Simulation summary

| Compound | Symmetry | Method | Volume [Å³/atom] | measured |
|---|---|---|---|---|
| ZnWO4 | P2/c | r2SCANh | 10.9 | volume = 11.07 Å³/atom (293 K, diffraction) |
| Sr₂CoTeSe₅ | Pnma | r²SCAN | 27.1 | - |
| Sc3AlN4 | P3m1 | r²SCAN | 11.2 | - |
| Ga₂HfTaN₅ | Cm | r²SCAN | 12.4 | - |
| GaSnTaS5 | P-1 | r2SCAN+rVV10 | 23.6 | - |
| Ag₂Zn₂SiO₅ | P1 | r²SCAN | 13.8 | - |
| Mo₂Re₂H₃ | Pbam | r²SCAN | 9.4 | - |
| Mn2CoZn | Imm2 | r²SCAN | 13.0 | - |
| La₂TiAu₄O₂ | I4/mmm | r²SCAN | 18.0 | - |
| CaSeO₃ | R3c | r2SCAN+U | 14.6 | - |
| Ta2MoN5 | C2/m | r²SCAN | 12.2 | - |
| FeAlSb | I4/mmm | r2SCAN+rVV10 | 18.4 | - |